## Cs2CuF6 in No. 225
PBE results
volume: 21.1 Å³/atom
measured: volume 19.41 Å³/atom (diffraction)

## Hf3VO8 in No. 12
PBEsol results
mean distance from the Hf site to its 6 nearest neighbours: 2.069 Å

## tetragonal YOCl in No. 129
PET-OMat-S (machine-learned potential) results
bulk modulus: 72 GPa

## cubic diamond (C), ε_[001] = -3%, uniaxial
PBE results
lowest optical phonon at the zone centre (negative if imaginary): 1315 cm⁻¹

## SrSnZr2O6 in P4/mmm, at 4 GPa
PET-OMAD-S (machine-learned potential) results
volume: 13.7 Å³/atom

## Ga2AlP2As in P3m1, on the lattice of In2AlP2As
MACE-MPA-0+D3(BJ) (machine-learned potential) results
bulk modulus: 36 GPa

## Nb3WO8 in No. 65, -1% isotropic strain within the (010) plane
PET-OMat-S (machine-learned potential) results
volume: 12.2 Å³/atom

## AlB2-type VB2 in P6/mmm, -2% biaxial strain in the (0001) plane
PBE results
density of states within about 0.2 eV of the Fermi level: 0.424 states/eV per atom
mean Fermi velocity: 4.817 10⁵ m/s
energy relative to the unstrained cell: 15.03 meV/atom
mean in-plane stress, positive in tension: -15.73 GPa

## CsGeI3 in No. 127
LDA results
remark: doubtful: it includes the strain energy of another functional's geometry
formation energy: -1.13 eV/atom

## HfZrSnS6 in No. 156, +2% biaxial strain in (0001), no Poisson relaxation
PBE+D3(BJ) results
mean distance to the nearest neighbour: 2.575 Å
shortest distance from Zr to its first shell of neighbours: 2.572 Å
longest distance from Zr to its first shell of neighbours: 2.573 Å

## Mn4ZnO8 in C2/m
PBE results
remark: doubtful
density of states within about 0.4 eV of the Fermi level: 0.352 states/eV per atom
spin polarisation near the Fermi level: 47.92 %

## Fe3Co8Pd in P2/m
PET-OMat-S (machine-learned potential) results
formation energy: 0.02 eV/atom

## Li3Mn2F7 in No. 15
r2SCAN results
magnetic moment: 0.00 μB/atom

## SnCu in No. 123
PBE results
elastic constant C44: -1.74 GPa

## RuCo3Si4 in No. 146, -1.5% isotropic strain within the (0001) plane
PBE results
lattice constant a: 6.286 Å
lattice constant c: 7.966 Å
density: 7.130 g/cm³
mean distance to the nearest neighbour: 2.317 Å
shortest distance from Ru to its first shell of neighbours: 2.369 Å
longest distance from Ru to its first shell of neighbours: 2.793 Å

## NaLaTi2O6 in No. 123
MS2 results
computed smallest direct gap: 2.614 eV

## ZrGe2N4 in No. 160
PBE results
electron effective mass: 0.13 m_e

## Sn2GeSiO8 in Cmmm, +1.2% uniaxial strain along [001]
PBEsol results
remark: without LO-TO splitting
highest zone-center phonon: 798 cm-1

## MoCrSb4 in No. 10, -1.5% isotropic strain within the (001) plane
PET-OMat-S (machine-learned potential) results
volume: 22.9 Å³/atom

## CuZn2GaS4 in I-42m, +2% uniaxial strain along [001], other dimensions held
HSE06+D3(BJ) results
computed band gap: 2.59 eV

## In2O3 in No. 164
PBE results
volume: 13.0 Å³/atom
measured: In2O3 (R-3c): volume 12.61 Å³/atom (diffraction)

## trigonal Se, +1% biaxial strain in (0001), no Poisson relaxation
r²SCAN+rVV10 results
energy relative to the unstrained cell: 0.266 meV/atom
mean in-plane stress, positive in tension: 0.290 GPa

## Sn2SiGe7C10 in C2, +0.75% shear strain between [100] and [001]
PET-OMat-S+D3(BJ) (machine-learned potential) results
energy relative to the unstrained cell: 0.465 meV/atom
shear stress: 1.419 GPa

## 2H-GaP, +5.4% [0001]/[11-20] shear strain
PBEsol results
remark: without LO-TO splitting
highest zone-center phonon: 365 cm-1
measured: unstrained GaP (zinc blende, F-43m): highest zone-centre phonon 367 cm⁻¹ (Raman spectroscopy)